DFT results

Q: What does MACE-MPA-0 (machine-learned potential) give for hexagonal IrAl<sub>6</sub>Si<sub>2</sub> (space group P-62m) (remark: without LO-TO splitting)?
A: The highest zone-center phonon frequency is 329 cm-1.

Q: What does PET-OMat-S (machine-learned potential) give for Al4B2As3Sb3 (space group P3m1) (remark: without LO-TO splitting)?
A: The highest zone-center phonon frequency is 589 cm-1.

As measured, SiC (3-layer polytype, F-43m) has a highest zone-centre phonon of 795 cm⁻¹ (Raman).
Task: estimate the r²SCAN result for 4H-silicon carbide (remark: without LO-TO splitting).
Answer: highest zone-center phonon frequency 929 cm-1

Q: What does BEEF-vdW give for orthorhombic Cd<sub>3</sub>STe<sub>2</sub> (space group Imm2) (remark: without LO-TO splitting)?
A: The highest zone-center phonon frequency is 240 cm-1.

Task: estimate the HSE result for orthorhombic HgZn<sub>2</sub>Te<sub>3</sub> (space group Imm2) (remark: without LO-TO splitting).
Answer: highest zone-center phonon frequency 177 cm-1

Task: estimate the PET-OMat-S (machine-learned potential) result for orthorhombic Sc<sub>2</sub>InAlN<sub>4</sub> (space group Cmmm) (remark: without LO-TO splitting).
Answer: highest zone-center phonon frequency 643 cm-1

Q: What does r²SCAN give for Zn7S3Te4 (space group Imm2) (remark: without LO-TO splitting)?
A: The highest zone-center phonon frequency is 322 cm-1.

Task: estimate the r²SCAN result for orthorhombic W<sub>2</sub>Ta (space group Cmcm) (at the lattice parameters of W<sub>2</sub>Mo) (remark: without LO-TO splitting).
Answer: highest zone-center phonon frequency 232 cm-1

Task: estimate the PET-MAD-S 1.6 (machine-learned potential) result for CuAlSiSe4 (space group I-4) (remark: without LO-TO splitting).
Answer: highest zone-center phonon frequency 411 cm-1

Task: estimate the GGA-PBEsol result for tetragonal TiNbSn<sub>2</sub>As<sub>2</sub> (space group P4mm) (remark: without LO-TO splitting).
Answer: highest zone-center phonon frequency 282 cm-1

Q: What does r2SCAN+D3(BJ) give for monoclinic NbW<sub>2</sub>S<sub>4</sub>Te<sub>2</sub> (space group Cm) (pressurized to 3 GPa) (remark: without LO-TO splitting)?
A: The highest zone-center phonon frequency is 404 cm-1.

Q: What does GGA-PBEsol give for tetragonal B<sub>2</sub>PAs (space group P-4m2) (applied [100]–[001] shear of +4.5%) (remark: without LO-TO splitting)?
A: The highest zone-center phonon frequency is 780 cm-1.

Task: estimate the GGA-PBEsol result for LaOBr (space group P4/nmm) (at 1 GPa) (remark: without LO-TO splitting).
Answer: highest zone-center phonon frequency 446 cm-1

Task: estimate the HSE result for cubic IrRhCdGa (space group F-43m) (remark: without LO-TO splitting).
Answer: highest zone-center phonon frequency 212 cm-1

Experimentally, unstrained TiO2 (P42/mnm) has a highest zone-centre phonon of 828 cm⁻¹ (300 K, polarised Raman).
Q: What does GGA-PBEsol give for alpha-PbO2-type titanium dioxide (ε<sub>biax</sub> = -1% in the (001) plane) (remark: without LO-TO splitting)?
A: The highest zone-center phonon frequency is 818 cm-1.

Task: estimate the GGA-PBEsol result for rhombohedral ScAl<sub>3</sub>N<sub>4</sub> (space group R3m) (ε<sub>biax</sub> = -0.75% in the (0001) plane) (remark: without LO-TO splitting).
Answer: highest zone-center phonon frequency 812 cm-1

Experimentally, ZnO (P63mc) has a highest zone-centre phonon of 552 cm⁻¹ (the silent B1 mode, at 10 K, by inelastic neutron scattering, on a single crystal).
Task: estimate the GGA-PBEsol result for cubic zinc oxide (space group F-43m) (remark: without LO-TO splitting).
Answer: highest zone-center phonon frequency 385 cm-1

Q: What does GGA-PBEsol give for monoclinic K<sub>2</sub>CdPbO<sub>4</sub> (space group P2/m) (remark: without LO-TO splitting)?
A: The highest zone-center phonon frequency is 461 cm-1.

Task: estimate the r²SCAN result for rhombohedral B<sub>2</sub>PSb (space group R3m) (+1% uniaxial strain parallel to [11-20]) (remark: without LO-TO splitting).
Answer: highest zone-center phonon frequency 780 cm-1

Task: estimate the HSE result for tetragonal YNiHgSi<sub>2</sub> (space group I-4m2) (remark: without LO-TO splitting).
Answer: highest zone-center phonon frequency 475 cm-1

Task: estimate the HSE result for alpha-tin monosulfide ((001) plane strained biaxially by +3%, remaining dimensions unchanged) (remark: without LO-TO splitting).
Answer: highest zone-center phonon frequency 304 cm-1

Task: estimate the r²SCAN result for tetragonal iron digermanide (space group I4/mcm) (ε<sub>biax</sub> = +1.6% in the (110) plane) (remark: without LO-TO splitting).
Answer: highest zone-center phonon frequency 280 cm-1

Task: estimate the GGA-PBEsol result for orthorhombic CdMg<sub>4</sub>Se<sub>4</sub>Te (space group Imm2) (remark: without LO-TO splitting).
Answer: highest zone-center phonon frequency 310 cm-1

Task: estimate the GGA-PBEsol result for MnFeNiGa (space group F-43m) (at 2.5 GPa) (remark: without LO-TO splitting).
Answer: highest zone-center phonon frequency 268 cm-1